Computed values

DFT-LDA predicts that Ru2B3 (space group P63/mmc, #194) (+2% biaxial strain in the (10-10) plane, other dimensions held) has a computed bandgap energy of 0.00 eV.

HSE06 hybrid DFT gives WMoS4 (space group Pmma, #51) (at 3 GPa) a computed bandgap energy of 1.13 eV. When WMoS4 (alloy, P63/mmc) at ambient pressure is measured, the band gap is 1.4 eV (photoluminescence at ambient conditions).

rev-vdW-DF2 predicts that PtSeTe (space group P3m1) (-2.4% biaxial strain in the (10-10) plane) has a computed bandgap energy of 0.00 eV.

r2SCAN meta-GGA predicts that a two-dimensional (2D) nanosheet of CaH2O2 has a computed bandgap energy of 4.46 eV.

GFN1-xTB (tight binding) gives ZrSi2N4 (space group Pm, #6) (+2% uniaxial strain along [100]) (remark: doubtful: it relaxed to a cell whose proportions differ from the given one's by over 8%) a computed bandgap energy of 1.14 eV.

DFT (PBEsol) predicts that Co5Pd (space group Amm2, #38) (+1.5% biaxial strain in the (001) plane) has a computed bandgap energy of 0.00 eV.

PBE0@PBE gives Si3CO8 (space group C2) (+1.5% biaxial strain in the (001) plane, other dimensions held) a computed bandgap energy of 8.56 eV.

GW (G0W0@PBE) gives HfZrNi2Sn2 (space group R3m, #160) a computed bandgap energy of 0.83 eV.

PBE0@PBE predicts that a two-dimensional (2D) nanosheet of Sb2SeTe2 (+1.5% uniaxial strain along a shortest lattice vector) has a computed bandgap energy of 1.66 eV.

HSE06@PBE gives Ga2Al2PAs3 (space group Cm) a computed bandgap energy of 1.84 eV.

DFT (PBEsol) predicts that D022-TiGa3 (space group I4/mmm) (+1.6% biaxial strain in the (100) plane, other dimensions held) has a computed bandgap energy of 0.00 eV. Measurements on unstrained TiGa3 (tetragonal, I4/mmm) find a band gap of 0 eV (a metal, no gap).

r2SCAN meta-GGA predicts that CaAg (space group Cmcm) (-0.5% biaxial strain in the (001) plane) has a computed bandgap energy of 0.00 eV.